Benchmark for BaPtGe (P213)

### Lattice constant a
| source | value | notes |
|---|---|---|
| DFT (PBEsol) | 6.746 Å | calculated |
| DFT (r2SCAN) | 6.79 Å | calculated |
| DFT (PBE) | 6.849 Å | calculated |
| experiment | 6.747 Å | chiral cubic, single crystal, 300 K, x-ray diffraction |

### Volume
| source | value | notes |
|---|---|---|
| PET-OMat-S (machine-learned potential) | 26.97 Å³/atom | calculated |
| r2SCAN+rVV10 | 25.72 Å³/atom | calculated |
| DFT (PBE) | 26.77 Å³/atom | calculated |
| DFT (r2SCAN) | 26.09 Å³/atom | calculated |
| PET-OMAD-S (machine-learned potential) | 25.49 Å³/atom | calculated |
| PET-MAD-S 1.6 (machine-learned potential) | 26.3 Å³/atom | calculated |
| DFT (PBEsol) | 25.58 Å³/atom | calculated |
| experiment | 25.59 Å³/atom | diffraction |